HISS predicts that the neutral V_Fe defect (7-fold site) in Y₃Fe₈Ni (space group R-3m, no. 166) (36-atom cell) (remark: doubtful: the cells may be in different spin or electronic states, so their differences needn't come from the stated change) has a density of states within about 0.4 eV of the Fermi energy of 0.361 states/eV per atom, a spin polarization P close to the Fermi level of -16.09 % and a M_tot per cell of 56.6 μB.
AM05 gives Bi substituting for Sn in SnGaF5 (space group C2/c) (1 in 4) (remark: doubtful: it includes the strain energy of another functional's geometry) a substitutional energy of 1.53 eV.
N12 predicts that the (11-20) surface plane of LaRuSbO₆ (space group P312, no. 149) (5.3 Å film) (remark: doubtful: it includes the strain energy of another functional's geometry) has a surface energy of 0.90 J/m².
r²SCAN predicts that the Cu_Ag defect in AuAgC₄N₄ (space group P2/c, no. 13) (1 in 4) has a calculated largest gap near EF of 2.021 eV and a calculated HOMO-LUMO energy gap ΔEHL of 2.021 eV.
HSE06 predicts that the (001) surface of CuSbS2 (space group C2/c) (5.3 Å film) (remark: doubtful) has a calculated bandgap of 0.85 eV. In the lab, bulk CuSbS2 (phase not stated) shows a band gap of 1.55 eV (300 K, indirect, optical absorption).
optB88-vdW gives a film with its surfaces parallel to the (100) planes of AgCu₄Al₂ (about 8 Å thick (on the ordered crystal's own axes), with Ni for the outermost Ag) a vacuum work function of 4.50 eV.
mTASK gives a 2D form of ordered MoS₀.₅SeTe₀.₅ (space group Cm, no. 8) (2 layers) a calculated bandgap of 1.46 eV.
PBEsol gives BaMg₂S₃ (space group Immm, no. 71) (remark: without LO-TO splitting) a highest optical phonon frequency at Γ of 342 cm^-1.
r2SCANh predicts that the neutral Vac_F defect (next to 1 Ge) in Ge₂VF₈ (space group C2/m, no. 12) (33-atom cell) has a calculated largest gap near EF of 1.187 eV, a calculated HOMO-LUMO energy gap ΔEHL of 0.190 eV, a M_tot per cell of 4 μB and a largest on-site spin moment of 1.353 μB.
PET-MAD-S 1.6 (machine-learned potential) gives Rb₂AuCl (space group R-3m, no. 166) a lowest ω_opt(Γ) (< 0 if imaginary) of 54.30 cm^-1.
PBEsol gives the (100) surface of HfTa2Al2 (space group P4/mbm) (10.7 Å film) a density of states within about 0.2 eV of the Fermi energy of 0.959 states/eV per atom.
r2SCAN+SOC predicts that Heusler ScPd₂Sn has a V/N of 17.5 Å³ per atom. Measurements on it find a volume of 17.19 Å³/atom (diffraction).
r²SCAN predicts that Fe substituting for Sn in RuSn2 (space group I4/mcm) (1 in 16) has a lattice parameter a of 6.343 Å, a cell parameter along the c axis of 5.773 Å, an average nearest-neighbor distance at the 15-coordinate dopant site of 3.200 Å and an atomic volume change ΔΩ/Ω0 of -1.149 %.
vdW-DF3-opt2 gives the (101) surface plane of Hf₅CuZn₄ (space group P4/mmm, no. 123) (9.5 Å film) (remark: doubtful: it includes the strain energy of another functional's geometry) a surface energy of 2.18 J/m².
r²SCAN gives cinnabar cadmium telluride a calculated largest gap near EF of 0.600 eV and a calculated HOMO-LUMO energy gap ΔEHL of 0.600 eV. Experimentally, CdTe (phase not stated) has a band gap of 1.44 eV (298 K, one of two phases listed, phase not identified).
r2SCAN+SOC predicts that W3Mo (space group P4/nmm) (remark: doubtful: it includes the strain energy of another functional's geometry) has a heat of formation of 0.01 eV/atom.
r2SCAN+rVV10 gives SrNi₆P₂ (space group P4/mmm, no. 123) a density of states within about 0.4 eV of the Fermi energy of 0.974 states/eV per atom, a spin polarization P close to the Fermi level of -28.84 % and a largest on-site spin moment of 0.789 μB.
SCAN+rVV10 gives the (110) surface plane of Bi₂SeO₆ (space group Ccce, no. 68) (8.0 Å film) an ionization potential of 6.97 eV.
HISS gives the Ta_Mn defect in Ge₂MnSe₄ (space group R-3m, no. 166) (1 in 4) a M_tot per cell of 12.54 μB and a largest on-site spin moment of 4.426 μB.
MS2 gives a neutral La-on-Ag antisite (6-fold site) in LaAg3Sb2 (space group P-3m1) (36-atom cell) (remark: doubtful: the moment doesn't fit the electron count, so bands are partly filled on this k-mesh) a M_tot per cell of 1.004 μB and a largest on-site spin moment of 0.132 μB.
HSE06 gives CsPtF₆ (space group R-3m, no. 166) (remark: doubtful: it includes the strain energy of another functional's geometry) a heat of formation of -1.73 eV/atom.
HISS gives a 2D form of ZrSn₄S₁₀ (space group C2/m, no. 12) (1 layer) an electron effective mass of 0.82 m₀.
r2SCAN+D3(BJ) predicts that Au substituting for Mg (site 1 of 2) in MgS2O7 (space group P-1) (1 in 4) has a M_tot per cell of 1 μB and a largest on-site spin moment of 0.610 μB.
TM predicts that the neutral Ge_Ag defect (site 2 of 2) in Pd₁₂Ag₃Ge (space group P4/mmm, no. 123) (32-atom cell) has a density of states within about 0.4 eV of the Fermi energy of 0.813 states/eV per atom.